DFT results

optB88-vdW predicts that AgCd2CCl in Imma (Cm order) has a calculated band gap of 1.1 eV.

PW91 gives Ti3VC2N2 in R-3m a calculated band gap of 0.0 eV.

HSEsol gives MoZr2Se6 in C2/m (remark: not the ground state) a calculated band gap of 0.0 eV.

RPBE gives bismuthinite (bismuth sulphide) a calculated band gap of 1.4 eV. In experiments on Bi2S3 (Pnma), the band gap is 1.3 eV (direct).

SCAN predicts that TiPt2Pd in P4mm (on the lattice of TiCo2Pd) has a calculated band gap of 0.0 eV.

HSE06@PBE gives InGaAlP3 in Cm a calculated band gap of 2.2 eV.

HSE06@PBE predicts that Cs2Pb2Br3Cl3 in R-3m (-1% biaxial strain in the (0001) plane) has a calculated band gap of 2.2 eV. In the lab, unstrained CsPbBr1.5Cl1.5 (alloy, Pnma) shows a band gap of 2.72 eV.

PBE0@PBE predicts that a sheet of PbI2 (+1% biaxial strain in its plane) has a calculated band gap of 3.9 eV.

PBE gives ordered Al0.5Ga0.5F3 in R-3 (+2.25% biaxial strain in the (0001) plane) a calculated band gap of 5.6 eV.

PBE gives ZrNbO4 in R-3m (-2.25% uniaxial strain along [11-20], other dimensions held) a calculated band gap of 0.0 eV.

PBE gives Mg2SnCdS4 in P4/mmm a calculated band gap of 0.0 eV.

LDA gives 3R-MoSSe in R3m (at 3 GPa) a calculated band gap of 0.4 eV. Measurements on MoSSe (P3m1) find an optical gap of 1.78 eV (film, 1 layer, 0 K, photoluminescence of the neutral exciton).

HSE06@PBE predicts that MoSTe in R3m (+3.6% biaxial strain in the (0001) plane, other dimensions held) has a calculated band gap of 0.7 eV.

HSE06@PBE gives Ge4SSe3 in P21 a calculated band gap of 1.2 eV. Measurements on GeS0.25Se0.75 (alloy, Pnma) find a band gap of 1.27 eV (nanostructure, diffuse reflectance).

PBE gives Co4NiPtCu2 in P2/m a calculated band gap of 0.0 eV.

vdW-DF-cx predicts that TaMo5 in Cmmm (-1% biaxial strain in the (001) plane) has a calculated band gap of 0.0 eV.

PBE+SOC gives ordered ZnS0.75Se0.25 in R3m a calculated band gap of 1.6 eV.

PBE predicts that CaPbF4 in R-3m (-1% biaxial strain in the (0001) plane) has a calculated band gap of 4.6 eV.

LDA gives MgCdGeSiO6 in R3 (+3% biaxial strain in the (0001) plane) a calculated band gap of 2.6 eV.

B3LYP gives cubic barium difluoride a calculated band gap of 9.1 eV. In experiments on BaF2 (Fm-3m), the band gap is 10.5 eV.

HSE06 gives TaNbSe5 in P2/m a calculated band gap of 0.0 eV.

PBEsol+U gives MgZn3O4 in I-42m (+3% biaxial strain in the (100) plane) a calculated band gap of 1.7 eV. When Mg0.25Zn0.75O (alloy, wurtzite, P63mc) is measured, the band gap is 3.8 eV (film, 300 K, optical absorption).

PBEsol predicts that ZrW4C5 in P-6m2 has a calculated band gap of 0.0 eV.

LDA gives Sc2Ge2Te5 in P-3m1 (-0.5% uniaxial strain along [1-100]) a calculated band gap of 0.6 eV.